First-principles data

We ran HSE06 on CaSnTeO6 (space group P312) (+1% uniaxial strain along [1-100]) and found that its computed smallest direct gap is 4.860 eV, its m$_{h}$* (harmonic average over directions) is 3.725 m0, its strain energy E$_{s}$ is 0.642 meV atom⁻¹ and its σ (uniaxial, tension positive) is 1.894 GPa.

We ran HSE06@PBE on m-ZrO$_{2}$ and found that its computed smallest direct gap is 5.603 eV. In the lab, ZrO2 (P21/c) shows a smallest direct gap of 5.3 eV (monoclinic, electron energy loss spectroscopy).

When Ba2TlNbO6 (space group R-3) is calculated with PBEsol, the computed smallest direct gap is 2.446 eV.

When Cu2SnTe3 (space group Imm2) (at 1 GPa) is calculated with HSE12s (remark: doubtful), the computed smallest direct gap is 0.440 eV.

We ran N12 on CsAuS (space group Cmcm) and found that its computed smallest direct gap is 2.149 eV.

We ran r²SCAN on C$_{6}$H$_{22}$Br$_{4}$N$_{2}$Sn (space group P-1) (pressurized to 1 GPa) and found that its computed smallest direct gap is 4.548 eV.

When Te$_{2}$PtS$_{6}$ (space group C2/m) (uniaxial [010] strain of +1.5%) is calculated with r2SCAN+rVV10, the computed smallest direct gap is 0.961 eV.

When Cu4AlGa3O8 (space group P1) is calculated with TASK, the computed smallest direct gap is 0.762 eV.

We ran HSE06 on Au2GaAsSe4 (space group I-4) and found that its computed smallest direct gap is 1.365 eV.

We ran HSE12 on C$_{4}$H$_{4}$As$_{8}$ (space group P2$_{1}$/c) (pressurized to 6 GPa) (remark: doubtful: the k-points may have missed a band edge, or a crossing of bands) and found that its computed smallest direct gap is 0.199 eV.

We ran PBE0 on Sr$_{3}$HfTiO$_{7}$ (space group I4mm) (under biaxial strain of +0.75% in the (110) plane) and found that its computed smallest direct gap is 4.312 eV.

We ran HSE06 on Sn$_{4}$SSe$_{2}$Te (space group R3m) and found that its computed smallest direct gap is 0.338 eV and its m$_{h}$* (harmonic average over directions) is 0.186 m0.